[HSE06+D3] montroydite (HgO), +2% biaxial strain in (001), no Poisson relaxation (remark: without LO-TO splitting): highest zone-center phonon frequency = 630 cm-1
[AM05] Ti2N in P-3m1 (remark: without LO-TO splitting): highest zone-center phonon frequency = 594 cm-1
[SOGGA] Sr3Se2Te in P-3m1 (remark: without LO-TO splitting): highest zone-center phonon frequency = 175 cm-1
[r²SCAN] ordered Ta1.5Nb0.5Rh2In in Amm2, (010) plane strained biaxially by +0.8% (remark: without LO-TO splitting): highest zone-center phonon frequency = 241 cm-1
[PET-OMat-S (machine-learned potential)] ordered Sc2Hf0.5Ti0.5In3 in I4/mmm, (001) plane strained biaxially by +1.5% (remark: without LO-TO splitting): highest zone-center phonon frequency = 229 cm-1
[r²SCAN] CdSiP2 in I-42d (remark: without LO-TO splitting): highest zone-center phonon frequency = 479 cm-1
[GGA-PBEsol] Ni2Ga2Pb in P-3m1 (remark: without LO-TO splitting): highest zone-center phonon frequency = 262 cm-1
[CHGNet 0.3.0 (machine-learned potential)] Cu2HgSiS4 in Pc (remark: without LO-TO splitting): highest zone-center phonon frequency = 380 cm-1
[MACE-MPA-0 (machine-learned potential)] Lu2AsBi in R-3m (remark: without LO-TO splitting): highest zone-center phonon frequency = 170 cm-1
[LDA] AsTe2 in C2/m, sheared by +3% between the [001] and [010] axes (remark: without LO-TO splitting): highest zone-center phonon frequency = 195 cm-1
[HSE] V6WSn in Pm-3 (remark: without LO-TO splitting): highest zone-center phonon frequency = 292 cm-1
[GGA-PBEsol] Fe2Ni2Al in R-3m (remark: without LO-TO splitting): highest zone-center phonon frequency = 353 cm-1
[GGA-PBEsol] ordered Ge0.5Si4.5C in Pmm2, uniaxial ε_[100] = +2.4%, ε⊥ = 0 (remark: without LO-TO splitting): highest zone-center phonon frequency = 593 cm-1
[GGA-PBEsol] V2Ni in P-3m1 (remark: without LO-TO splitting): highest zone-center phonon frequency = 287 cm-1
[r²SCAN] ordered Ba0.5Sr0.5MoO4 in Pm, (100) plane strained biaxially by +1.6% (remark: without LO-TO splitting): highest zone-center phonon frequency = 921 cm-1; vs expt.: unstrained Ba0.5Sr0.5MoO4 (alloy, I41/a): highest zone-centre phonon 892 cm⁻¹ (FT-Raman)
[PET-OMAD-S (machine-learned potential)] Ag2CdGeTe2Se2 in C2, +0.75% biaxial strain in the (100) plane (remark: without LO-TO splitting): highest zone-center phonon frequency = 245 cm-1
[MACE-MPA-0 (machine-learned potential)] ordered HgS0.5Se0.25Te0.25 in Cm, using the Cd4S2SeTe cell parameters (remark: without LO-TO splitting): highest zone-center phonon frequency = 233 cm-1
[GGA-PBEsol] ordered Cd0.25Mg0.75O in R-3m (remark: without LO-TO splitting): highest zone-center phonon frequency = 614 cm-1
[GFN1-xTB (tight binding)] Al6P3As2Sb in P3m1 (remark: without LO-TO splitting): highest zone-center phonon frequency = 462 cm-1
[GGA-PBEsol] spinel MgSc2Se4 in Fd-3m (remark: without LO-TO splitting): highest zone-center phonon frequency = 296 cm-1
[PET-OMAD-S (machine-learned potential)] CuNb2S5O in P1, +4.5% uniaxial strain parallel to [010] (remark: without LO-TO splitting): highest zone-center phonon frequency = 645 cm-1
[HSE] TaNb5 in C2/m (remark: without LO-TO splitting): highest zone-center phonon frequency = 189 cm-1
[r²SCAN] AuInAg in R-3m (remark: without LO-TO splitting): highest zone-center phonon frequency = 147 cm-1
[GGA-PBEsol] ZrAuInSn in Pmmm (remark: without LO-TO splitting): highest zone-center phonon frequency = 201 cm-1
[PET-MAD-S 1.6 (machine-learned potential)] Sr4N2HCl in R-3m (remark: without LO-TO splitting): highest zone-center phonon frequency = 754 cm-1
[GGA-PBEsol] Ti2AlC in R-3m, -1.5% biaxial strain in the (11-20) plane (remark: without LO-TO splitting): highest zone-center phonon frequency = 691 cm-1
[GGA-PBEsol] ordered CsYS1.5Te0.5 in P3m1 (remark: without LO-TO splitting): highest zone-center phonon frequency = 280 cm-1
[r²SCAN] V3Pb in Cmcm, using the Ti3Pb cell parameters (remark: without LO-TO splitting): highest zone-center phonon frequency = 274 cm-1
[r²SCAN] NaLiTeO4 in I-4 (remark: without LO-TO splitting): highest zone-center phonon frequency = 796 cm-1
[GGA-PBEsol] CoB in Pnma, (010) plane strained biaxially by +3% (remark: without LO-TO splitting): highest zone-center phonon frequency = 763 cm-1
[r²SCAN] BaMn2Bi2 in I4/mmm, under 1 GPa pressure (remark: without LO-TO splitting): highest zone-center phonon frequency = 189 cm-1
[GGA-PBEsol] AgCu2 in I4/mcm (remark: without LO-TO splitting): highest zone-center phonon frequency = 263 cm-1